Calculated properties

Within rSCAN, trigonal lithium barium strontium antimonide (Li2BaSrSb2) in P-3m1 (remark: doubtful: it includes the strain energy of another functional's geometry) is found to have a ΔEf of -1.12 eV per atom.
Within PET-OMat-S (machine-learned potential), trigonal W2MoSiC4 in P3m1 is found to have a bulk modulus of 221 GPa.
Within MGGAC, Ba2ScRuO6 in Fm-3m (remark: not the ground state) is found to have a total magnetic moment per atom of 0.30 μB per atom.
Within GGA-PBEsol, CaGa2S2Se2 in Cccm is found to have a min. optical phonon freq. at Γ (imag. as negative) of 54.32 cm⁻¹, an average ε∞ of 6.741 and a static refractive index n(0) averaged over directions of 2.596.
monoclinic tungsten molybdenum selenide (WMoSe4) in Cm was studied in r2SCAN+D3(BJ), where its calculated band gap equals 1.06 eV. Experimentally, Mo0.5W0.5Se2 (monolayer, P63/mmc) has an optical gap of 1.57 eV (monolayer, 300 K, photoluminescence).
Within HISS, tetragonal vanadium diantimonide (VSb2) in I4/mcm (lattice parameters set to FeSb2 values) is found to have an electronic density of states near the Fermi level (within about 0.2 eV) of 0.404 states/eV per atom.
TaNbTiN3 in Amm2 was studied in PET-OMAD-S (machine-learned potential) (remark: without LO-TO splitting), where its highest phonon wavenumber at q = 0 (without LO–TO splitting) equals 571 cm⁻¹.
tetragonal silver bismuth gallium telluride (Ag2BiGaTe4) in I-4 was studied in GGA-PBEsol (remark: without LO-TO splitting), where its highest phonon wavenumber at q = 0 (without LO–TO splitting) equals 187 cm⁻¹.
Within r2SCAN+D3(BJ), HfNb2O4 in I41/amd (remark: doubtful: this method may have relaxed the cell to another structure than the given one) is found to have a mean atomic volume of 11.0 Å³ per atom.
monoclinic MgPb2SnTeS3 in Pm was studied in r²SCAN, where its mass per unit volume equals 6.055 g/cm^3, its average nearest-neighbour interatomic distance equals 2.716 Å, its unit-cell edge length a equals 7.393 Å, its lattice parameter b equals 4.104 Å, its length of lattice vector c equals 7.545 Å and its β (conventional cell) equals 110.6 degrees.
InGa3P2Sb2 in P-4m2 was studied in r2SCANh+SOC, where its calculated direct band gap equals 0.696 eV.
Within sX-LDA, monoclinic Ba2SrTl3S3Cl3 in Cm is found to have a mean atomic volume of 31.3 Å³ per atom.
ScZn2 in Fd-3m was studied in BEEF-vdW, where its ΔEf equals -0.32 eV per atom.
Within HSE, tetragonal Ti-Mo-W-Co compound Ti6MoWCo4 in I4/mmm is found to have a mean atomic volume of 13.8 Å³ per atom.
cubic Zr-Ni-Cu-Al compound ZrNiCuAl in F-43m (+1.5% biaxial strain parallel to (001)) was studied in HSE, where its mean atomic volume equals 14.7 Å³ per atom.
Within PET-OMat-S+D3(BJ) (machine-learned potential), tetradymite-type Bi2Se2Te (-0.75% biaxial strain parallel to (0001)) is found to have a min. optical phonon freq. at Γ (imag. as negative) of 43.62 cm⁻¹.
Within GGA-PBEsol, trigonal Al8P4As3Sb in P3m1 is found to have a mean atomic volume of 22.3 Å³ per atom.
monoclinic niobium vanadium oxide (NbV3O10) in Pm was studied in HSE06+D3(BJ) (remark: doubtful: the cell and its end members may not have kept one structure), where its energy relative to the composition-weighted average of V2O5 and Nb2O5 in their Pmmn forms equals 20.31 meV per atom.
Within GGA-PBEsol, orthorhombic Ga4NP2As in Pmm2 (lattice parameters set to Ga4NP2Sb values) is found to have a min. optical phonon freq. at Γ (imag. as negative) of 69.74 cm⁻¹.
rhombohedral yttrium gallium hydride (YGaH6) in R-3m (+2% biaxial strain parallel to (0001)) was studied in HSE, where its electronic density of states near the Fermi level (within about 0.2 eV) equals 0.042 states/eV per atom, its strain energy per atom equals 3.612 meV per atom and its half-trace of the in-plane stress tensor (compression negative) equals 3.323 GPa.
YTlSSe in P-6m2 (-3.6% uniaxial strain along [0001]) was studied in LC-ωPBE, where its calculated band gap equals 5.91 eV.
Within r²SCAN, tetragonal Cu2GaBS4 in I-4 (remark: doubtful) is found to have an effective mass of electrons of 0.39 m_e.
Within GFN1-xTB (tight binding), orthorhombic Ga2Al2As3Bi in Cmm2 is found to have a min. optical phonon freq. at Γ (imag. as negative) of 30.95 cm⁻¹.
Within SOGGA, tetragonal hafnium titanium indium carbide (HfTi2InC) in P4/mmm is found to have a mean atomic volume of 15.8 Å³ per atom.
tetragonal Ti-Ag compound Ti3Ag in P4/mmm was studied in HSE, where its calculated band gap equals 0.00 eV.
Within optPBE-vdW, trigonal ReMoS3Te in P3m1 (remark: without LO-TO splitting) is found to have a highest phonon wavenumber at q = 0 (without LO–TO splitting) of 437 cm⁻¹.
Within GGA-PBEsol, Cu3PS4 in Pmn21 (-1.5% biaxial strain in the (010) plane) (remark: without LO-TO splitting) is found to have a highest phonon wavenumber at q = 0 (without LO–TO splitting) of 502 cm⁻¹. When unstrained Cu3PS4 (Pmn21) is measured, the highest zone-centre phonon is 539 cm⁻¹ (298 K, A' mode, IR and Raman).
Within r²SCAN, cubic gold niobium telluride (Au3NbTe4) in P-43m ((110) in-plane biaxial strain of -3%, no out-of-plane cell relaxation) is found to have a static k value of 11.6.
Within PET-OMat-S (machine-learned potential), hexagonal molybdenum tantalum carbide (MoTaC2) in P63/mmc is found to have an elastic tensor component C44 of 177.3 GPa, an isotropic Poisson ratio (VRH) of 0.258, a polycrystalline longitudinal elastic wave velocity vl of 7.093 km/s, a transverse sound velocity vt of the polycrystalline aggregate of 4.052 km/s and a Debye temperature from elastic wave velocities of 602.0 K.
monoclinic calcium hafnium oxide (Ca2Hf3O8) in C2/m (+2.25% [100]/[010] shear strain) was studied in HSE, where its calculated band gap equals 5.82 eV.
Within r²SCAN, monoclinic copper cadmium aluminum sulfide (CuCdAlS3) in Cm (remark: without LO-TO splitting) is found to have a highest phonon wavenumber at q = 0 (without LO–TO splitting) of 470 cm⁻¹.
Within PBEsol on HSE06 bands+SOC, ScInN2 in R3m is found to have a hole mobility within the (001) plane at 300 K of 39.33 cm²/Vs, a mobility of holes in the c direction at 300 K of 5.130 cm²/Vs, a hole mobility along the stress direction at 300 K of 5.130 cm²/Vs and an average hole mobility perpendicular to the stress at 300 K of 39.33 cm²/Vs.